First-principles data

Crystal	Symmetry	System	Theory	Remark	Result	experimental value
NiAsSe3	C2/m, no. 12	applied [100]–[010] shear of +3%	rev-vdW-DF2	-	average nearest-neighbor distance 2.438 Å; minimum first-shell coordination distance d_min of Se 2.399 Å; distance from Se to its farthest first-shell neighbor 2.678 Å	-
ordered Ca0.5Sr0.5ZrO3	P4/mmm, no. 123	under an applied pressure of 3 GPa	BLYP	doubtful	mh* (harmonic average over directions) 1.268 m₀	-
PbZrO3	Amm2	-	r2SCAN	-	cell parameter a 4.138 Å; unit-cell edge length b 5.896 Å; cell length c 6.023 Å; mass per unit volume 7.831 g/cm³; average nearest-neighbor distance 2.101 Å; minimum first-shell coordination distance d_min of Pb 2.354 Å	a = 4.134, b = 5.89, c = 5.897 Å (diffraction, on the paper's own axes); PbZrO3 (Pbam): density 8.3 g/cm³
Ti2SiGe	P-6m2	-1.6% biaxial strain in the (0001) plane	PBEsol	-	(0001) out-of-plane strain 1.874 %	-
GaScGeSiO7	P1, no. 1	(001)-plane biaxial strain: -3%	PBEsol	-	effective mass of electrons 0.45 m₀	-
ordered Ga2S1.5Te1.5	Cm, no. 8	cell parameters taken from In4S3Te3	PBE+D3(BJ)	-	average nearest-neighbor distance 2.453 Å; average distance from the Ga site to its first coordination shell 2.757 Å	-
indium(II) telluride	P-6m2, no. 187	-	revPBE+D3	-	G_VRH 16.10 GPa; E_VRH 41.51 GPa; elastic modulus C11 59.41 GPa; elastic modulus C12 24.86 GPa; elastic modulus C13 20.43 GPa; elastic modulus C33 47.72 GPa	-
Na4Ag2SbAs	Amm2	-	PET-MAD-S 1.6 (machine-learned potential)	-	mean atomic volume 24 Å³/atom	-